| compound | symmetry | system | functional | remark | result | expt. |
|---|---|---|---|---|---|---|
| trigonal ordered W0.5Mo0.5N | P3m1 | -1% biaxial strain in the (10-10) plane | r2SCAN meta-GGA | - | density of states within about 0.2 eV of the Fermi energy 0.644 states/eV per atom; mean magnitude of the group velocity on the Fermi surface 3.571 10⁵ m/s | - |
| rhombohedral TiCr3Se6 | R3 | - | rev-vdW-DF2+U | doubtful: the average over energy may be far from the value at the Fermi level itself, and can even change the other way | density of states within about 0.2 eV of the Fermi energy 0.425 states/eV per atom; spin polarisation in the vicinity of the Fermi level -32.47 % | - |
| orthorhombic Cr3B4 | Immm | +2% biaxial strain in the (001) plane, other dimensions held | r2SCAN+rVV10 | - | density of states within about 0.2 eV of the Fermi energy 0.677 states/eV per atom | - |
| monoclinic Co2PtNiSi4 | Pm | - | DFT (PBEsol) | - | density of states within about 0.2 eV of the Fermi energy 0.245 states/eV per atom | - |
| PrAu2Cd | Fm-3m | - | r2SCAN meta-GGA | not the ground state; doubtful: the cells may be in different spin or electronic states, so their differences needn't come from the stated change | density of states within about 0.2 eV of the Fermi energy 2.125 states/eV per atom; mean magnitude of the group velocity on the Fermi surface 1.801 10⁵ m/s; spin polarisation in the vicinity of the Fermi level 72.45 %; maximum spin magnetic moment on a single atom 2.032 μ_B | - |
| AlB2-type TaB2 | P6/mmm | - | DFT (PBEsol) | - | density of states within about 0.2 eV of the Fermi energy 0.324 states/eV per atom; mean magnitude of the group velocity on the Fermi surface 8.889 10⁵ m/s; Voigt–Reuss–Hill shear modulus 214.8 GPa; isotropic Young's modulus in the Voigt–Reuss–Hill (VRH) scheme 526.2 GPa; elastic stiffness constant C11 625.7 GPa; elastic stiffness constant C12 148.4 GPa | shear modulus 228 GPa (powder), Young's modulus 478 GPa (ceramic, 298 K, extrapolated to zero porosity) |
| tetragonal CoFeSe2 | P-4m2 | on the lattice of MnFeSe2 | DFT-LDA | doubtful | density of states within about 0.2 eV of the Fermi energy 0.587 states/eV per atom; mean magnitude of the group velocity on the Fermi surface 2.989 10⁵ m/s | - |
| RuNiGe2 | P21 | - | DFT (PBEsol) | doubtful | density of states within about 0.2 eV of the Fermi energy 0.194 states/eV per atom | - |
| orthorhombic NbW | Cmmm | - | DFT-LDA | - | density of states within about 0.2 eV of the Fermi energy 0.640 states/eV per atom; mean magnitude of the group velocity on the Fermi surface 7.371 10⁵ m/s | - |
| rhombohedral InFeO3 | R3c | spins ferromagnetic | DFT-LDA | doubtful | density of states within about 0.2 eV of the Fermi energy 0.642 states/eV per atom; spin polarisation in the vicinity of the Fermi level -89.66 % | - |
| cubic Laves phase NbCo2 | - | -2% biaxial strain in the (001) plane | DFT (PBE) | - | density of states within about 0.2 eV of the Fermi energy 1.601 states/eV per atom; elastic strain energy 12.59 meV/atom; average in-plane stress (σxx + σyy)/2 (tensile > 0) -7.935 GPa | - |
| orthorhombic InCuO | Cmme | at 3 GPa | DFT (PBEsol) | - | density of states within about 0.2 eV of the Fermi energy 0.122 states/eV per atom | - |